{"formula": "orthorhombic perovskite lanthanum gallate", "xc": "Boltzmann equation in r²SCAN", "fraction of the phonon thermal conductivity carried by interband tunneling at 300 K (r2SCAN BTE) [%]": 12.51, "max-to-min anisotropy ratio of the phonon thermal conductivity at 300 K from r²SCAN BTE calculations": 1.38, "κ_lat along the lowest-conductivity axis (T = 300 K, r²SCAN) [W/m·K]": 3.94, "average phonon linewidth-to-frequency ratio at 300 K from the Boltzmann transport equation with r2SCAN [%]": 3.02, "direction-averaged lattice contribution to the thermal conductivity at 300 K from Boltzmann transport theory at the r2SCAN level [W/m·K]": 4.78}
{"formula": "MgSbF₅", "sg": "P2₁/c, #14", "xc": "Boltzmann equation in r²SCAN", "fraction of the phonon thermal conductivity carried by interband tunneling at 300 K (r2SCAN BTE) [%]": 35.65, "max-to-min anisotropy ratio of the phonon thermal conductivity at 300 K from r²SCAN BTE calculations": 1.47, "smallest principal value of the lattice thermal conductivity tensor at 300 K from the Boltzmann transport equation with r²SCAN [W/m·K]": 1.52, "average phonon linewidth-to-frequency ratio at 300 K from the Boltzmann transport equation with r2SCAN [%]": 4.68, "r²SCAN-calculated mean κph at 300 K [W/m·K]": 1.87}
{"formula": "RuIn₃", "sg": "P4₂/mnm, #136", "lab value": "thermal conductivity 2 W/(m K) (polycrystal, 290 K, steady state)", "xc": "Boltzmann equation in r²SCAN", "fraction of the phonon thermal conductivity carried by interband tunneling at 300 K (r2SCAN BTE) [%]": 5.38, "lattice thermal conductivity anisotropy κ_max/κ_min at 300 K (r2SCAN)": 1.2, "κ_lat along the lowest-conductivity axis (T = 300 K, r²SCAN) [W/m·K]": 3.33, "mean phonon Γ/ω (r2SCAN, 300 K) [%]": 1.2, "direction-averaged lattice contribution to the thermal conductivity at 300 K from Boltzmann transport theory at the r2SCAN level [W/m·K]": 3.77}
{"formula": "Zn3BeS4", "sg": "R3m", "xc": "Boltzmann equation in r²SCAN", "fraction of the phonon thermal conductivity carried by interband tunneling at 300 K (r2SCAN BTE) [%]": 1.83, "max-to-min anisotropy ratio of the phonon thermal conductivity at 300 K from r²SCAN BTE calculations": 1.14, "smallest principal value of the lattice thermal conductivity tensor at 300 K from the Boltzmann transport equation with r²SCAN [W/m·K]": 16.74, "average phonon linewidth-to-frequency ratio at 300 K from the Boltzmann transport equation with r2SCAN [%]": 1.16, "direction-averaged lattice contribution to the thermal conductivity at 300 K from Boltzmann transport theory at the r2SCAN level [W/m·K]": 18.36, "r2SCAN orientationally averaged lattice thermal conductivity κ_lat for 20 nm grains at 300 K [W/m·K]": 3.91}
{"formula": "Ti₅Al₂CN₂", "sg": "R3̄m, #166", "xc": "Boltzmann equation in r²SCAN", "fraction of the phonon thermal conductivity carried by interband tunneling at 300 K (r2SCAN BTE) [%]": 0.84, "average phonon linewidth-to-frequency ratio at 300 K from the Boltzmann transport equation with r2SCAN [%]": 0.47}
{"formula": "Ac₃InS₆", "sg": "Cmc2₁, #36", "xc": "Boltzmann equation in r²SCAN+rVV10", "fraction of the phonon thermal conductivity carried by interband tunneling at 300 K (r2SCAN BTE) [%]": 4.04, "κ_lat anisotropy (most conductive over least conductive direction) at T = 300 K in r2SCAN with a dispersion correction": 1.47, "lattice thermal conductivity along the least conductive direction at 300 K (dispersion-corrected r2SCAN) [W/m·K]": 2.85, "mean relative phonon linewidth at 300 K (dispersion-corrected r2SCAN) [%]": 1.4, "direction-averaged lattice contribution to the thermal conductivity at 300 K from Boltzmann transport theory at the r2SCAN level [W/m·K]": 3.40}
{"formula": "ZrVO₄", "sg": "P2/c, #13", "xc": "Boltzmann equation in r²SCAN", "fraction of the phonon thermal conductivity carried by interband tunneling at 300 K (r2SCAN BTE) [%]": 5.76, "mean phonon Γ/ω (r2SCAN, 300 K) [%]": 1.8}
{"formula": "MgCdSn₂P₄", "sg": "I4̄, #82", "xc": "Boltzmann equation in r²SCAN+rVV10", "fraction of the phonon thermal conductivity carried by interband tunneling at 300 K (r2SCAN BTE) [%]": 0.00, "max-to-min anisotropy ratio of the phonon thermal conductivity at 300 K from r²SCAN BTE calculations": 1.01, "smallest principal value of the lattice thermal conductivity tensor at 300 K from the Boltzmann transport equation with r²SCAN [W/m·K]": 14.52, "mean relative phonon linewidth at 300 K (dispersion-corrected r2SCAN) [%]": 0.6, "direction-averaged lattice contribution to the thermal conductivity at 300 K from Boltzmann transport theory at the r2SCAN level [W/m·K]": 14.56}
{"formula": "Y₃GaS₆", "sg": "R3, #146", "xc": "Boltzmann equation in r²SCAN", "fraction of the phonon thermal conductivity carried by interband tunneling at 300 K (r2SCAN BTE) [%]": 25.00, "max-to-min anisotropy ratio of the phonon thermal conductivity at 300 K from r²SCAN BTE calculations": 1.05, "smallest principal value of the lattice thermal conductivity tensor at 300 K from the Boltzmann transport equation with r²SCAN [W/m·K]": 1.37, "average phonon linewidth-to-frequency ratio at 300 K from the Boltzmann transport equation with r2SCAN [%]": 5.30, "r²SCAN-calculated mean κph at 300 K [W/m·K]": 1.39}
{"formula": "InAsSe", "sg": "Pnma", "xc": "Boltzmann equation in r²SCAN+rVV10", "fraction of the phonon thermal conductivity carried by interband tunneling at 300 K (r2SCAN BTE) [%]": 1.00, "max-to-min anisotropy ratio of the phonon thermal conductivity at 300 K from r²SCAN BTE calculations": 11.78, "smallest principal value of the lattice thermal conductivity tensor at 300 K from the Boltzmann transport equation with r²SCAN [W/m·K]": 0.93, "average phonon linewidth-to-frequency ratio at 300 K from the Boltzmann transport equation with r2SCAN [%]": 1.40, "direction-averaged lattice contribution to the thermal conductivity at 300 K from Boltzmann transport theory at the r2SCAN level [W/m·K]": 5.35}
{"formula": "Y₂O₂(O₂)", "sg": "C2/m, #12", "xc": "Boltzmann equation in r²SCAN", "fraction of the phonon thermal conductivity carried by interband tunneling at 300 K (r2SCAN BTE) [%]": 1.12, "max-to-min anisotropy ratio of the phonon thermal conductivity at 300 K from r²SCAN BTE calculations": 1.21, "smallest principal value of the lattice thermal conductivity tensor at 300 K from the Boltzmann transport equation with r²SCAN [W/m·K]": 15.46, "average phonon linewidth-to-frequency ratio at 300 K from the Boltzmann transport equation with r2SCAN [%]": 1.23, "direction-averaged lattice contribution to the thermal conductivity at 300 K from Boltzmann transport theory at the r2SCAN level [W/m·K]": 17.49, "r2SCAN orientationally averaged lattice thermal conductivity κ_lat for 20 nm grains at 300 K [W/m·K]": 6.6}
{"formula": "MgSiSbP", "sg": "I212121", "xc": "Boltzmann equation in r²SCAN", "fraction of the phonon thermal conductivity carried by interband tunneling at 300 K (r2SCAN BTE) [%]": 0.94, "max-to-min anisotropy ratio of the phonon thermal conductivity at 300 K from r²SCAN BTE calculations": 1.27, "smallest principal value of the lattice thermal conductivity tensor at 300 K from the Boltzmann transport equation with r²SCAN [W/m·K]": 8.75, "average phonon linewidth-to-frequency ratio at 300 K from the Boltzmann transport equation with r2SCAN [%]": 0.81, "r²SCAN-calculated mean κph at 300 K [W/m·K]": 9.88}
{"formula": "RhTe₆Cl₃", "sg": "R3̄c, #167", "xc": "Boltzmann equation in r²SCAN+rVV10", "fraction of the phonon thermal conductivity carried by interband tunneling at 300 K (r2SCAN BTE) [%]": 9.00, "max-to-min anisotropy ratio of the phonon thermal conductivity at 300 K from r²SCAN BTE calculations": 4.28, "smallest principal value of the lattice thermal conductivity tensor at 300 K from the Boltzmann transport equation with r²SCAN [W/m·K]": 0.69, "average phonon linewidth-to-frequency ratio at 300 K from the Boltzmann transport equation with r2SCAN [%]": 2.60, "direction-averaged lattice contribution to the thermal conductivity at 300 K from Boltzmann transport theory at the r2SCAN level [W/m·K]": 1.44}
{"formula": "wurtzite silicon carbide", "lab value": "SiC (phase not stated): thermal conductivity 4.9 W/(cm K) (substrate)", "xc": "Boltzmann equation in r²SCAN", "fraction of the phonon thermal conductivity carried by interband tunneling at 300 K (r2SCAN BTE) [%]": 0.01, "max-to-min anisotropy ratio of the phonon thermal conductivity at 300 K from r²SCAN BTE calculations": 1.17, "smallest principal value of the lattice thermal conductivity tensor at 300 K from the Boltzmann transport equation with r²SCAN [W/m·K]": 428.99, "mean phonon Γ/ω (r2SCAN, 300 K) [%]": 0.1, "r²SCAN-calculated mean κph at 300 K [W/m·K]": 477.4}
{"formula": "Mg₂In₂Te₅", "sg": "P3̄m1, #164", "xc": "Boltzmann equation in r²SCAN+rVV10", "fraction of the phonon thermal conductivity carried by interband tunneling at 300 K (r2SCAN BTE) [%]": 6.53, "max-to-min anisotropy ratio of the phonon thermal conductivity at 300 K from r²SCAN BTE calculations": 3.50, "smallest principal value of the lattice thermal conductivity tensor at 300 K from the Boltzmann transport equation with r²SCAN [W/m·K]": 0.63, "average phonon linewidth-to-frequency ratio at 300 K from the Boltzmann transport equation with r2SCAN [%]": 5.22, "isotropically averaged lattice contribution to the thermal conductivity at 300 K (vdW-corrected r2SCAN) [W/m·K]": 1.68}
{"formula": "chalcopyrite MgSnP₂", "xc": "Boltzmann equation in r²SCAN+rVV10", "fraction of the phonon thermal conductivity carried by interband tunneling at 300 K (r2SCAN BTE) [%]": 0.71, "max-to-min anisotropy ratio of the phonon thermal conductivity at 300 K from r²SCAN BTE calculations": 1.14, "smallest principal value of the lattice thermal conductivity tensor at 300 K from the Boltzmann transport equation with r²SCAN [W/m·K]": 17.87, "average phonon linewidth-to-frequency ratio at 300 K from the Boltzmann transport equation with r2SCAN [%]": 0.75, "direction-averaged lattice contribution to the thermal conductivity at 300 K from Boltzmann transport theory at the r2SCAN level [W/m·K]": 18.68, "average lattice thermal conductivity at 300 K for a grain size of 20 nm (r2SCAN+rVV10) [W/m·K]": 3.13}
{"formula": "Be₂PN₃", "sg": "Cmc2₁, #36", "xc": "Boltzmann equation in r²SCAN", "fraction of the phonon thermal conductivity carried by interband tunneling at 300 K (r2SCAN BTE) [%]": 0.17, "max-to-min anisotropy ratio of the phonon thermal conductivity at 300 K from r²SCAN BTE calculations": 1.42, "smallest principal value of the lattice thermal conductivity tensor at 300 K from the Boltzmann transport equation with r²SCAN [W/m·K]": 96.47, "average phonon linewidth-to-frequency ratio at 300 K from the Boltzmann transport equation with r2SCAN [%]": 0.20, "r²SCAN-calculated mean κph at 300 K [W/m·K]": 115.0}
{"formula": "PbSb2O6-type calcium metaantimonate", "sg": "P3̄1m, #162", "xc": "Boltzmann equation in r²SCAN+rVV10", "fraction of the phonon thermal conductivity carried by interband tunneling at 300 K (r2SCAN BTE) [%]": 1.65, "max-to-min anisotropy ratio of the phonon thermal conductivity at 300 K from r²SCAN BTE calculations": 2.60, "smallest principal value of the lattice thermal conductivity tensor at 300 K from the Boltzmann transport equation with r²SCAN [W/m·K]": 6.67, "average phonon linewidth-to-frequency ratio at 300 K from the Boltzmann transport equation with r2SCAN [%]": 0.84, "isotropically averaged lattice contribution to the thermal conductivity at 300 K (vdW-corrected r2SCAN) [W/m·K]": 13.8}
{"formula": "LuBiO₃", "sg": "R3c, #161", "xc": "Boltzmann equation in r²SCAN", "fraction of the phonon thermal conductivity carried by interband tunneling at 300 K (r2SCAN BTE) [%]": 10.50, "max-to-min anisotropy ratio of the phonon thermal conductivity at 300 K from r²SCAN BTE calculations": 1.02, "κ_lat along the lowest-conductivity axis (T = 300 K, r²SCAN) [W/m·K]": 3.51, "average phonon linewidth-to-frequency ratio at 300 K from the Boltzmann transport equation with r2SCAN [%]": 4.12, "direction-averaged lattice contribution to the thermal conductivity at 300 K from Boltzmann transport theory at the r2SCAN level [W/m·K]": 3.53}
{"formula": "SrGe₄O₉", "sg": "P321, #150", "xc": "Boltzmann equation in r²SCAN", "fraction of the phonon thermal conductivity carried by interband tunneling at 300 K (r2SCAN BTE) [%]": 29.02, "average phonon linewidth-to-frequency ratio at 300 K from the Boltzmann transport equation with r2SCAN [%]": 2.13}
{"formula": "chalcopyrite AgGaSe2", "sg": "I-42d", "lab value": "thermal conductivity 0.011 W/(cm K), or 1.1 W/(m K) (chalcopyrite, single crystal)", "xc": "Boltzmann equation in r²SCAN", "fraction of the phonon thermal conductivity carried by interband tunneling at 300 K (r2SCAN BTE) [%]": 15.11, "max-to-min anisotropy ratio of the phonon thermal conductivity at 300 K from r²SCAN BTE calculations": 1.15, "smallest principal value of the lattice thermal conductivity tensor at 300 K from the Boltzmann transport equation with r²SCAN [W/m·K]": 0.74, "average phonon linewidth-to-frequency ratio at 300 K from the Boltzmann transport equation with r2SCAN [%]": 5.08, "direction-averaged lattice contribution to the thermal conductivity at 300 K from Boltzmann transport theory at the r2SCAN level [W/m·K]": 0.81}
{"formula": "orthorhombic strontium stannate", "sg": "Pnma, #62", "lab value": "thermal conductivity 4.5 W/(m K) (polycrystal, 295 K)", "xc": "Boltzmann equation in r²SCAN", "fraction of the phonon thermal conductivity carried by interband tunneling at 300 K (r2SCAN BTE) [%]": 9.37, "max-to-min anisotropy ratio of the phonon thermal conductivity at 300 K from r²SCAN BTE calculations": 1.04, "κ_lat along the lowest-conductivity axis (T = 300 K, r²SCAN) [W/m·K]": 4.84, "average phonon linewidth-to-frequency ratio at 300 K from the Boltzmann transport equation with r2SCAN [%]": 2.64, "direction-averaged lattice contribution to the thermal conductivity at 300 K from Boltzmann transport theory at the r2SCAN level [W/m·K]": 4.96}
{"formula": "Cu₂MgSiSeS₃", "sg": "Cm, #8", "xc": "Boltzmann equation in r²SCAN", "fraction of the phonon thermal conductivity carried by interband tunneling at 300 K (r2SCAN BTE) [%]": 2.54, "lattice thermal conductivity anisotropy κ_max/κ_min at 300 K (r2SCAN)": 1.18, "κ_lat along the lowest-conductivity axis (T = 300 K, r²SCAN) [W/m·K]": 4.77, "mean phonon Γ/ω (r2SCAN, 300 K) [%]": 2.7, "direction-averaged lattice contribution to the thermal conductivity at 300 K from Boltzmann transport theory at the r2SCAN level [W/m·K]": 5.34}
{"formula": "cubic double perovskite Ba₂ScTaO₆", "xc": "Boltzmann equation in r²SCAN", "fraction of the phonon thermal conductivity carried by interband tunneling at 300 K (r2SCAN BTE) [%]": 4.90, "max-to-min anisotropy ratio of the phonon thermal conductivity at 300 K from r²SCAN BTE calculations": 1.00, "smallest principal value of the lattice thermal conductivity tensor at 300 K from the Boltzmann transport equation with r²SCAN [W/m·K]": 7.53, "average phonon linewidth-to-frequency ratio at 300 K from the Boltzmann transport equation with r2SCAN [%]": 1.79, "r²SCAN-calculated mean κph at 300 K [W/m·K]": 7.53}